First-principles data

revM06 run on Na2YLiI5Br (P1) finished: calculated smallest valence-to-conduction band gap at the same k-point = 6.296 eV
r2SCAN meta-GGA run on TaPt (Pmma) finished: near-Fermi-level density of states (DOS, window half-width ≈ 0.2 eV) = 0.765 states/eV per atom, Fermi-surface average of v_F = 4.084 10⁵ m/s, polarization-averaged intraband plasma energy = 5.377 eV, product of resistivity and electron mean free path, averaged over directions = 9.462 10⁻¹⁶ Ω m²
DFT (PBEsol) run on BaScAgS2Se (Cmcm) (remark: without LO-TO splitting) finished: ω_max(Γ) = 302 1/cm
r2SCAN meta-GGA run on YScSe2 (R-3m) finished: formation energy per atom = -1.92 eV per atom
MACE-MPA-0 (machine-learned potential) run on TaVRu2 (P4/mmm) finished: cell volume per atom = 14.9 Å³ per atom
TM run on BaSe3 (barium triselenide) (Cmcm) finished: cell volume per atom = 32.7 Å³ per atom [measured: BaSe3 (P-421m): volume = 28.15 Å³/atom (diffraction)]
OFR2 run on Ti4RhCu (Cmmm) finished: near-Fermi-level density of states (DOS, window half-width ≈ 0.2 eV) = 0.544 states/eV per atom
HSE06 hybrid DFT run on GeS2 (P3121), -0.75% biaxial strain in the (0001) plane finished: calculated E_g = 3.05 eV [measured: unstrained GeS2 (phase not stated): band gap = 3.4 eV]